VMnCo4Ga2 (R-3m, No. 166), +1.5% biaxial strain in the (0001) plane / r2SCAN / atomic volume 12.0 A^3/atom
orthorhombic cadmium metatitanate (Pnma, No. 62), -1.6% uniaxial strain along [001] / r2SCAN / atomic volume 11.0 A^3/atom [experimental value: unstrained CdTiO3 (Pna21): volume = 11.03 Å³/atom (diffraction)]
C14H18Ag2Cl4P2 (C2/m, No. 12) / r2SCAN+D3(BJ) / atomic volume 12.3 A^3/atom
CaC2 (I4/mmm) / AM05 / electron effective mass 0.44 m_e
NbFeAs (P-62m) / PBEsol (remark: not the ground state) / bulk modulus K 230 GPa
In2SnSTe2 (P3m1, No. 156) / r2SCAN-L (remark: doubtful: it relaxed to a cell whose proportions differ from the given one's by over 8%) / atomic volume 29.4 A^3/atom
CsAuS2O8 (P-1, No. 2) / r2SCAN (remark: doubtful) / electron effective mass 5.12 m_e
La2Pt4InPb3 (P-4m2, No. 115), on the lattice of La2Pt4InSn3 / r2SCAN / R at 589 nm 51.36 % / index of refraction n for 589 nm light 2.670 / extinction coefficient k at 589 nm 2.913 / index of refraction n for 193 nm light 1.564 / extinction coefficient k at 193 nm 1.970
Ga4In3P5As2 (R3m, No. 160), -1.5% biaxial strain in the (0001) plane / r2SCAN / (0001) out-of-plane strain 0.723 %
Ti3Co2PdSi3 (Amm2, No. 38) / WC / average DOS within approximately ±0.2 eV of the Fermi level 0.826 states/eV per atom
V4CuTe8 (F-43m, No. 216) / LDA (remark: doubtful: it includes the strain energy of another functional's geometry) / E_form -0.23 eV/atom
Mg4Cd4S7Se (P3m1) / PET-OMat-S+D3(BJ) (machine-learned potential) / E_form -1.05 eV/atom
weberite-type La3NbO7 (Pnma, No. 62), +2.4% biaxial strain in the (100) plane, other dimensions held / PBEsol / calculated band-gap energy 3.07 eV [experimental value: unstrained La3NbO7 (phase not stated): band gap = 3.9 eV (powder)]
ZnCu2SiTe3S (Pc, No. 7) / PBEsol / E_form -0.22 eV/atom
SbGaBr6 (R-3, No. 148) / LDA / electron effective mass 1.13 m_e
TaCo2Al5 (I4/mmm) / PBEsol / second-order elastic constant C33 256.7 GPa / second-order elastic constant C44 116.2 GPa / Poisson's ratio (Voigt–Reuss–Hill average) 0.217 / polycrystalline P-wave velocity 6.723 km/s / polycrystalline shear wave velocity 4.040 km/s / θD from the mean sound velocity 559.3 K